Simulation summary

Task: estimate the DFT (PBEsol) result for Fe2Ir4Pt3 (C2/m) (on the lattice of Fe2Ir4Ni3).
Answer: mean nearest-neighbour distance 2.543 Å and average of the 12 shortest interatomic distances from the Pt site 2.590 Å

Q: What does MACE-MPA-0 (machine-learned potential) give for the Pu-Ru compound PuRu2 (P63/mmc, hexagonal)?
A: The elastic stiffness constant C44 is 19.23 GPa and the ν_VRH is 0.429.

Task: estimate the PET-OMAD-S+D3(BJ) (machine-learned potential) result for wurtzite gallium phosphide (P63mc, hexagonal) (P = 4 GPa).
Answer: atomic volume 18.7 A^3/atom
Measurements on GaP (F-43m) at ambient pressure find a volume of 20.24 Å³/atom (diffraction).

Task: estimate the DFT (PBEsol) result for TlInCdGeSe4 (I222, orthorhombic).
Answer: formation energy per atom -0.36 eV per atom

Task: estimate the HSE06 hybrid DFT result for NaGaPH (P63mc, hexagonal).
Answer: calculated min. direct gap 3.229 eV and median energy of optical excitations 5.603 eV

Q: What does r2SCAN+SOC give for zirconium tungsten silicide (Zr2WSi2) (P4/mbm, tetragonal)?
A: The formation energy per atom is -0.78 eV per atom.

Task: estimate the DFT (PBEsol) result for a sheet of GaB3N2P2 (uniaxial strain εyy = +1%, y in-plane and ⊥ shortest lattice vector).
Answer: calculated min. direct gap 1.986 eV

Task: estimate the HSE06 hybrid DFT result for delafossite LuAgO2.
Answer: atomic volume 15.9 A^3/atom

Q: What does SCAN give for CsAlAsH (P3m1) (+2.4% biaxial strain in the (0001) plane, other dimensions held)?
A: The harmonic average of the effective mass of holes over crystal directions is 1.105 m_0, the energy relative to the unstrained structure is 8.741 meV per atom and the mean in-plane stress σ∥ (positive = tensile) is 2.288 GPa.

Q: What does DFT-LDA give for the V-Pd compound V3Pd7 (C2/m, monoclinic) (FM state)?
A: The net magnetic moment μ is 0.41 μB per atom.

Task: estimate the r2SCAN-L result for hexagonal tungsten mononitride (P-6m2, hexagonal) (uniaxial strain ∥ [0001]: +4.5%).
Answer: near-Fermi-level density of states (DOS, window half-width ≈ 0.2 eV) 0.568 states/eV per atom, average Fermi velocity 6.672 10⁵ m/s, energy relative to the unstrained structure 30.66 meV per atom and uniaxial normal stress (compression negative) 22.43 GPa

Q: What does r2SCAN meta-GGA give for barium gallium germanide (Ba3Ga2Ge2) (Immm, orthorhombic)?
A: The near-Fermi-level density of states (DOS, window half-width ≈ 0.2 eV) is 0.335 states/eV per atom, the Voigt–Reuss–Hill shear modulus is 24.03 GPa, the Young's modulus E in the Hill approximation is 59.17 GPa, the ν_VRH is 0.231, the longitudinal acoustic velocity (polycrystalline average) is 3.602 km s⁻¹ and the transverse sound velocity vt of the polycrystalline aggregate is 2.130 km s⁻¹.

Task: estimate the r2SCAN meta-GGA result for the V-Zn compound V3Zn (Pm-3m, cubic).
Answer: density 6.745 g/cm^3, mean nearest-neighbour distance 2.668 Å, lattice parameter a 3.773 Å and average of the 12 shortest interatomic distances from the Zn site 2.668 Å

Q: What does r2SCAN meta-GGA give for iron gallium oxide (FeGaO4) (I41md, tetragonal) (under biaxial strain of -1.6% in the (001) plane)?
A: The lattice parameter a is 6.166 Å, the c is 5.852 Å, the density is 5.660 g/cm^3, the mean nearest-neighbour distance is 1.823 Å, the distance from gallium to the closest atom in its first coordination shell is 1.888 Å and the maximum distance from Ga to its first-shell neighbors is 1.960 Å.

Q: What does r2SCAN+rVV10 give for SrPbZn2O2S2 (P3m1, trigonal) ([11-20] axis strained by +2.4%, remaining dimensions unchanged)?
A: The mean nearest-neighbour distance is 2.154 Å, the distance from oxygen to the closest atom in its first coordination shell is 1.908 Å and the maximum distance from O to its first-shell neighbors is 1.926 Å.

Q: What does HSE06 hybrid DFT give for the Nb-Mo compound NbMo5 (P-3m1, trigonal)?
A: The calculated energy gap is 0.00 eV.